Computed values

Formula & Symmetry & Method & Result & measured \\
\hline
chalcopyrite copper gallium ditelluride & - & BLYP & lattice constant a 6.240 Å; lattice constant c 12.469 Å & a = 6.013, c = 11.92 Å (chalcopyrite) \\
orthorhombic ZnSO$_4$·7H$_2$O & P2$_1$2$_1$2$_1$ & r²SCAN & lattice constant a 6.714 Å; lattice constant b 11.807 Å; lattice constant c 11.978 Å & - \\
rock-salt silver monochloride & Fm-3m & LDA & lattice constant a 5.354 Å & a = 5.547 Å (sodium chloride structure) \\
half-Heusler HfCoSb & F-43m & r²SCAN0 & lattice constant a 5.985 Å & a = 6.038 Å \\